{"formula": "AuC₂N₃", "sg": "Cmcm", "xc": "rev-vdW-DF2", "theoretical energy band gap [eV]": 2.44}
{"formula": "PtS₂", "sg": "R3̄m", "case": "(0001)-plane biaxial strain: -3.6%", "xc": "TM", "theoretical lowest direct band-gap energy E_dir [eV]": 1.179}
{"formula": "AlBGaP₃", "sg": "P3m1", "case": "(0001)-plane biaxial strain: -0.75%", "xc": "r2SCAN", "a-axis length [Å]": 3.619, "unit cell dimension c [Å]": 9.122, "theoretical density [g cm⁻³]": 3.217, "average nearest-neighbor distance [Å]": 2.163, "minimum first-shell coordination distance d_min of P [Å]": 1.974, "d_max from P to its first coordination shell [Å]": 2.343}
{"formula": "AuRhVW", "sg": "Pmmm", "xc": "PBEsol", "remark": "without LO-TO splitting", "maximum zone-center phonon frequency (no LO-TO splitting) [cm^-1]": 241}
{"formula": "Cu₂NiO₄Pb", "sg": "P2/m", "xc": "PBEsol", "remark": "not the ground state", "net magnetic moment μ [μB/atom]": 0.24}
{"formula": "AlIr₂Zn", "sg": "P4/mmm", "xc": "WC", "theoretical energy band gap [eV]": 0.00}
{"formula": "4H-CSi", "case": "ε_biax = +3% in the (101̄0) plane, all other strains zero", "xc": "HSE06", "theoretical energy band gap [eV]": 2.84, "experiment": "unstrained CSi (4H, P63mc): band gap = 3.26 eV (indirect)"}
{"formula": "BiNbTiV", "sg": "I4/mmm", "case": "(100)-plane biaxial strain: -1%", "xc": "r2SCAN+SOC", "electronic density of states near the Fermi level (within about 0.2 eV) [states/eV per atom]": 0.718}
{"formula": "Rb2GeAs2", "sg": "Ibam", "xc": "PBEsol", "remark": "doubtful", "electron effective mass m* [m_e]": 0.16}
{"formula": "BiGaO3", "sg": "Pcca", "xc": "r2SCAN", "a-axis length [Å]": 5.432, "b-axis lattice constant [Å]": 5.141, "unit cell dimension c [Å]": 9.968, "theoretical density [g cm⁻³]": 7.796, "average nearest-neighbor distance [Å]": 1.917, "minimum first-shell coordination distance d_min of Ga [Å]": 1.848, "experiment": "a = 5.416, b = 5.133, c = 9.937 Å (time-of-flight neutron powder diffraction, on the paper's own axes)"}
{"formula": "HfSi2GeO8", "sg": "Cmm2", "xc": "optPBE-vdW", "electron effective mass m* [m_e]": 0.41}
{"formula": "Ta2VC2Si", "sg": "I4mm", "xc": "rev-vdW-DF2", "theoretical energy band gap [eV]": 0.00}
{"formula": "Cd₅SSe₂Te₂", "sg": "R3m", "xc": "PET-OMat-S (machine-learned potential)", "volume [Å^3/atom]": 25.1}
{"formula": "MoPt₄", "sg": "I4/m", "case": "ε_biax = +1% in the (001) plane, all other strains zero", "xc": "HSE06", "remark": "without LO-TO splitting", "maximum zone-center phonon frequency (no LO-TO splitting) [cm^-1]": 168}
{"formula": "H₂La₂STe", "sg": "P3̄m1", "xc": "r2SCAN", "a-axis length [Å]": 4.155, "unit cell dimension c [Å]": 8.229, "theoretical density [g cm⁻³]": 5.933, "average nearest-neighbor distance [Å]": 2.650, "mean Te–neighbor distance (12 nearest neighbors) [Å]": 3.278}
{"formula": "InGa2P3", "sg": "P63mc", "xc": "PET-OMAD-S (machine-learned potential)", "lattice thermal conductivity (κxx + κyy + κzz)/3 at 300 K [W/m-K]": 35.50, "lattice contribution to the thermal conductivity normal to the c axis at 300 K [W/m-K]": 38.94, "c-axis κ_lat at 300 K [W/m-K]": 28.62, "isotropic average of the lattice thermal conductivity tensor at 300 K in the absence of isotopic disorder [W/m-K]": 36.93}
{"formula": "CsRb2KS2", "sg": "P-4m2", "xc": "rSCAN", "remark": "doubtful", "harmonic mean of the directional hole effective masses [m_e]": 2.462}
{"formula": "CuInNiTi", "sg": "F4̄3m", "xc": "OFR2", "enthalpy of formation [eV/atom]": -0.28}
{"formula": "CSi3", "sg": "P2/m", "xc": "HISS", "volume [Å^3/atom]": 14.8}
{"formula": "BeP₂Si", "sg": "I4̄2d", "xc": "DD-PBE0+SOC", "theoretical energy band gap [eV]": 1.78}
{"formula": "K2LiScI2Br4", "sg": "I4/m", "xc": "r2SCAN+rVV10", "theoretical lowest direct band-gap energy E_dir [eV]": 3.231}
{"formula": "Ag₄Cd₂S₇SeSi₂", "sg": "Pm", "xc": "PBEsol", "B0 [GPa]": 65}
{"formula": "Ga₆NbTi", "sg": "P4/mmm", "xc": "vdW-DF3-opt1", "enthalpy of formation [eV/atom]": -0.37}
{"formula": "wurtzite ZnS", "sg": "P63mc", "case": "-1.2% uniaxial strain along [11-20]", "xc": "Stillinger-Weber (force field)", "volume [Å^3/atom]": 19.7, "experiment": "unstrained ZnS (P63mc): volume = 19.81 Å³/atom (diffraction)"}